DFT results

Formula & Space group & Case & Method & Remark & Result & expt. \\
\hline
trigonal PtTi$_{2}$Se$_{2}$Te$_{4}$ & #156 & - & rev-vdW-DF2 & - & density of states within about 0.2 eV of the Fermi energy 0.507 states/eV per atom & - \\
tetragonal In$_{2}$BAlN$_{4}$ & #82 & - & r²SCAN & - & enthalpy of formation -0.57 eV atom⁻¹ & - \\
orthorhombic TiNiAgO$_{4}$ & #74 & - & PBE+U & - & largest local magnetic moment (spin contribution) 1.710 μ_B & - \\
α-Ti & P63/mmc & -0.5% biaxial strain in the (0001) plane & GFN1-xTB (tight binding) & - & E(ε) − E(0) 0.697 meV/atom; half-trace of the in-plane stress tensor (compression negative) -1.385 GPa & - \\
tetragonal AlCuCoPt & #99 & - & r²SCAN & doubtful: it includes the strain energy of another functional's geometry & enthalpy of formation -0.25 eV atom⁻¹ & - \\
trigonal Pb$_{3}$GeSn$_{2}$ & #156 & at 4 GPa & optB86b-vdW & - & density of states within about 0.2 eV of the Fermi energy 0.168 states/eV per atom & - \\
PbSi2N4 & Pm & - & DFT-LDA & doubtful & hole eff. mass (directional harmonic avg.) 2.280 mₑ & - \\
orthorhombic NbScBa$_{2}$O$_{6}$ & #25 & +2.4% biaxial strain parallel to (010) & GW (G0W0@PBE) & - & computed smallest direct gap 3.159 eV & - \\
monoclinic SnGeSi$_{2}$O$_{8}$ & #6 & -2% biaxial strain parallel to (010) & DFT-LDA & - & cell volume per atom 8.7 A^3/atom & - \\
cubic Be$_{4}$TeO$_{7}$ & #216 & - & GGA-PBE & - & computed smallest direct gap 1.159 eV & - \\
monoclinic Ti$_{2}$ZrHfO$_{8}$ & #6 & -2% axial strain in the [001] direction & GGA-PBE & - & computed smallest direct gap 3.485 eV & - \\
rhombohedral SnPbSTe & #160 & - & GGA-PBE & doubtful: the gap is so narrow that the bands may be inverted & hole eff. mass (directional harmonic avg.) 0.106 mₑ & - \\
wurtzite SiGe & #186 & +2.4% biaxial strain parallel to (11$\bar{2}$0) & GGA-PBE & - & computed smallest direct gap 0.324 eV & - \\
orthorhombic WV & #65 & -3% biaxial strain parallel to (001) & CHGNet 0.3.0 (machine-learned potential) & - & E(ε) − E(0) 26.16 meV/atom; half-trace of the in-plane stress tensor (compression negative) -9.127 GPa & - \\
monoclinic FeKSi$_{2}$O$_{6}$ & #15 & - & PBE+U & - & cell volume per atom 11.9 A^3/atom & - \\
cubic perovskite TiBaO$_{3}$ & - & - & GGA-PBEsol & - & cell volume per atom 12.6 A^3/atom & volume 13.61 Å³/atom (diffraction) \\